DFT results

LaYSeTe (space group R3m) by HSE12s → calculated VBM–CBM gap 0.0 eV
ordered Mg0.5Cd0.5Se0.5S0.5 (space group Pmm2), (001) biaxial strain, ε = -0.75% by DFT (r2SCAN) → cell volume per atom 20 Å³ per atom
GaAsS4 (space group I-4), pressurized to 1.5 GPa by DFT (r2SCAN) → cell volume per atom 23 Å³ per atom
TiPtSSe3 (space group P3m1) by hybrid DFT (HSE06) (remark: doubtful) → calculated VBM–CBM gap 0.4 eV
Cd3HgSeTe3 (space group R3m) by HISS → lowest q = 0 optical phonon frequency ν_opt (minus sign if imaginary) 23.28 cm^-1
LaPdSb (space group F-43m), lattice parameters set to ErPdSb values by PET-OMat-S (machine-learned potential) → lowest q = 0 optical phonon frequency ν_opt (minus sign if imaginary) 147.6 cm^-1
ordered LiSn0.5Ge0.5SeS (space group Fmm2) by DFT (PBEsol) → m_h* (harmonic average over directions) 0.373 m_0
Mg4RhCd (space group P4/mmm) by PET-OMAD-S (machine-learned potential) (remark: doubtful: it relaxed to a cell whose proportions differ from the given one's by over 8%; without LO-TO splitting) → top zone-centre optical mode 346 cm^-1
InAl3Ga3P4Sb3 (space group Cm), (001) biaxial strain, ε = -1.5% by DFT (r2SCAN) → lowest q = 0 optical phonon frequency ν_opt (minus sign if imaginary) 36.70 cm^-1
Cu2Pt3 (space group P-3m1) by DFT (r2SCAN) → density of states N(E) averaged over approximately E_F ± 0.2 eV 1.296 states/eV per atom
CaO2 (calcium peroxide) (space group C2/c), (001) biaxial strain, ε_∥ = -4.5%, ε_⊥ = 0 by PET-OMat-S (machine-learned potential) → E_strained − E_unstrained 39.41 meV per atom, avg. in-plane stress (+ = tension) -12.06 GPa
Mg2C (space group Fm-3m), +3% biaxial strain in the (001) plane, other dimensions held by vdW-DF3-opt1 → E_strained − E_unstrained 18.02 meV per atom, avg. in-plane stress (+ = tension) 7.535 GPa
ordered MgNbI0.5Br3.5 (space group Cm) by rVV10 → formation energy -1.2 eV per atom
K3TaSe3S (space group Cm) by N12 → calculated minimum direct energy gap 2.734 eV
NaHF2 (sodium hydrogen difluoride) (space group Pnnm) by DFT (LDA) → cell volume per atom 10 Å³ per atom [measured: NaHF2 (R-3m): volume 11.98 Å³/atom (diffraction)]
Ga7As6Bi (space group I-4m2) by mBEEF → calculated VBM–CBM gap 0.0 eV
W4PdSi5 (space group P4/mmm) by r2SCAN+SOC → density of states N(E) averaged over approximately E_F ± 0.2 eV 0.635 states/eV per atom
Cd2Zr3O8 (space group C2/m), -2.4% uniaxial strain along [001] by PET-MAD-S 1.6 (machine-learned potential) → cell volume per atom 14 Å³ per atom
Rb2CaZnF6 (space group Fm-3m) by DFT (PBEsol) → calculated minimum direct energy gap 5.832 eV
CdTlAs3O6 (space group R3) by hybrid DFT (HSE06) → calculated minimum direct energy gap 4.111 eV
PtGeSi (space group P-62m) by optB88-vdW → formation energy -0.1 eV per atom
NaLaTe2 (space group R-3m) by hybrid DFT (HSE06) → lowest q = 0 optical phonon frequency ν_opt (minus sign if imaginary) 87.72 cm^-1
TiZrCu2 (space group P4mm) by MACE-MPA-0 (machine-learned potential) (remark: without LO-TO splitting) → top zone-centre optical mode 248 cm^-1
CaLaAgCu (space group F-43m) by DFT (r2SCAN) (remark: without LO-TO splitting) → top zone-centre optical mode 172 cm^-1